Simulation summary

v2-sregTM run on Cd3HgS4 (space group Amm2) finished: median energy of the optical transitions = 5.197 eV
LDA run on SrAg3 (space group P63/mmc) finished: energy relative to the R-3m structure = -22.79 meV/atom
optB88-vdW run on IrGa (space group P63/mmc, No. 194) finished: volume = 16.6 Å³ per atom [experiment: IrGa (Pm-3m): volume 13.55 Å³/atom (diffraction)]
HSE12s run on SrCu2SiS4 (space group P-42c), at 6 GPa finished: calculated smallest direct gap = 2.216 eV [experiment: SrCu2SiS4 (P31) at ambient pressure: smallest direct gap 3.4 eV (powder, diffuse reflectance)]
r²SCAN run on Ag9Li (space group Pmmm, No. 47) finished: formation energy = -0.04 eV per atom
r²SCAN run on PdNi2Si2 (space group I4/mmm, No. 139), under 4 GPa finished: reflectance at 589 nm = 58.38 %, refractive index at 589 nm = 3.000, extinction coefficient at 589 nm = 3.582, refractive index at 193 nm = 1.721, extinction coefficient at 193 nm = 2.002
HSE06 run on Ti2Mo2C3 (space group R-3m, No. 166) (remark: doubtful: it includes the strain energy of another functional's geometry) finished: formation energy = -0.37 eV per atom
PET-OMat-S (machine-learned potential) run on BeHgZn3Se5 (space group C2, No. 5), ordering with C2 symmetry, 50% of pairs unlike finished: formation energy = -0.59 eV per atom